Computed values

We ran DFT (PBEsol) on rock-salt KBr (Fm-3m) (-1.5% uniaxial strain along [111]) (remark: without LO-TO splitting) and found that its highest zone-center phonon is 114 cm-1. Measurements on KBr (Fm-3m) find a highest zone-centre phonon of 115 cm⁻¹ (film, far-infrared transmission). When ZrHfSiP (P-6m2) is calculated with WC (remark: doubtful: it includes the strain energy of another functional's geometry), the formation energy is -1.03 eV/atom.